First-principles data

Formula  Symmetry  Method  Result  expt.
Heusler Ru2TiSn  #225  AM05  lattice constant a 6.212 Å  -
CsCuZrS3  Cmcm  r2SCAN0  volume 24.0 Å³/atom  -
D022 titanium trialuminide  -  DFT (r2SCAN)  volume 15.7 Å³/atom  -
chromium difluoride (CrF2)  #14  MS2  volume 13.2 Å³/atom  volume 12.96 Å³/atom (diffraction)